Simulation summary

| formula | space group | case | experiment | theory | remark | result |
|---|---|---|---|---|---|---|
| Li₂TiSiO₅ | #2 | - | - | DFT-r2SCAN | - | density 3.15 g/cm^3; cohesive energy (E_coh) 5.86 eV per atom |
| Cs₂ZnSiS₄ | #44 | - | - | r²SCAN+rVV10 | - | E_f -1.26 eV per atom |
| thallium iodide TlI | #217 | - | - | DFT-r2SCAN | - | magnetic moment 0.00 Bohr magnetons per atom |
| KHS | #11 | - | - | DFT-HSE06 | - | calculated band gap Eg 4.44 eV |
| Nb₂O₂BrF₅ | #1 | - | - | DFT-HSE06 | - | calculated band gap Eg 2.95 eV |
| Fe₃Ir intermetallic | #221 | - | - | DFT-r2SCAN | - | E_f -0.01 eV per atom |
| AgBrCl4 | C2221 | - | - | DFT-PBE | - | E_f -0.17 eV per atom |
| cesium sodium holmium iodide Cs₂NaHoI₆ | #87 | - | - | r²SCAN+rVV10 | - | E_f -1.69 eV per atom |
| nickel chromium fluoride NiCrF₆ | #148 | - | - | DFT-r2SCAN | - | density 4.09 g/cm^3; E_hull (compound itself excluded from the hull) -49 meV atom⁻¹; cohesive energy (E_coh) 4.25 eV per atom |
| rhombohedral CsPbF₃ | - | - | CsPbF3 (Pm-3m): density 6 g/cm³ | PBE0 | - | calculated Eg^dir 5.48 eV; density 5.79 g/cm^3 |
| titanium nickel beryllium phosphide Ti₃Ni₃BeP₂ | #189 | - | - | DFT-r2SCAN | - | magnetic moment 0.00 Bohr magnetons per atom |
| MoSiO4 | C2/m | - | - | DFT-r2SCAN | - | magnetic moment 0.00 Bohr magnetons per atom |
| BaInO₂F | #187 | - | - | DFT-r2SCAN | - | magnetic moment 0.00 Bohr magnetons per atom |
| cesium potassium lithium chloride CsKLi₂Cl₄ | #82 | - | - | r²SCAN+rVV10 | - | E_f -2.17 eV per atom |
| tetragonal La₃Ni₂O₇ | - | - | - | r²SCAN+U | the magnetic order is undecided | magnetic moment 0.25 Bohr magnetons per atom |
| geikielite (MgTiO₃) | - | - | - | G₀W₀@r²SCAN, before the exciton | - | calculated G0W0 band gap without excitonic effects 5.91 eV |
| Li7N2Br | R-3m | - | - | r²SCAN+rVV10 | - | calculated band gap Eg 1.87 eV |
| cesium oxide Cs₂O | #62 | - | - | HSE06, on r²SCAN+rVV10's cells | - | HSE06 gap pressure coefficient ∂Eg/∂p 370.0 meV per GPa |
| chromite (FeCr₂O₄) | - | - | volume 10.50 Å³/atom (diffraction) | DFT-PBE | - | mean atomic volume 10.5 Å³/atom |
| thallium fluoride Tl₂F₃ | #14 | - | - | r²SCAN+rVV10 | - | incompressibility 34 GPa |
| Li₂NiBN | #129 | - | - | DFT-PBE | - | density 3.64 g/cm^3; E_hull (compound itself excluded from the hull) 36 meV atom⁻¹; cohesive energy (E_coh) 4.46 eV per atom; N(EF) 0.14 per eV per atom |
| Pa₂NiSbP | #194 | - | - | DFT-r2SCAN | - | magnetic moment 0.00 Bohr magnetons per atom |
| gadolinium palladium boride GdPd₇B₂ | #225 | - | - | DFT-r2SCAN | - | density 10.29 g/cm^3; E_hull (compound itself excluded from the hull) 160 meV atom⁻¹; cohesive energy (E_coh) 4.86 eV per atom; N(EF) 0.73 per eV per atom |
| lithium boride LiB | #191 | - | - | DFT-r2SCAN | - | mean atomic volume 11.4 Å³/atom |
| calcium chromium fluoride CaCrF₄ | #140 | - | - | DFT-r2SCAN | the magnetic order is undecided | magnetic moment 0.67 Bohr magnetons per atom |
| chromium titanium oxide CrTiO₄ | #119 | - | - | r²SCAN+rVV10 | the magnetic order is undecided | magnetic moment 0.33 Bohr magnetons per atom |
| MgAuGa | Pnma | - | - | DFT-r2SCAN | - | E_f -0.44 eV per atom |
| CrIr₃ intermetallic | #194 | - | - | DFT-r2SCAN | - | density 19.08 g/cm^3; E_hull (compound itself excluded from the hull) 41 meV atom⁻¹; cohesive energy (E_coh) 6.42 eV per atom; N(EF) 0.66 per eV per atom |
| U₄Ru₆Ir₇ intermetallic | #12 | - | - | DFT-r2SCAN | - | density 17.74 g/cm^3; E_hull (compound itself excluded from the hull) 181 meV atom⁻¹; cohesive energy (E_coh) 6.83 eV per atom; N(EF) 0.78 per eV per atom |
| Sr2Rh5B4 | Fmmm | - | volume 14.64 Å³/atom (diffraction) | DFT-r2SCAN | - | mean atomic volume 14.3 Å³/atom |
| aluminum vanadium oxide AlV₂O₅ | #43 | - | - | r²SCAN+U | - | mean atomic volume 11.5 Å³/atom |
| titanium oxide Ti₃O₄ | #227 | double counting: fixed, kelvin: 600 | - | PBEsol+DMFT at 600 K with a fixed double counting | - | percentage of magnetic-ion-derived states at the poorer edge of the DMFT gap Eg, reported as 0 if Eg is zero or set by a wide band 0.0 % |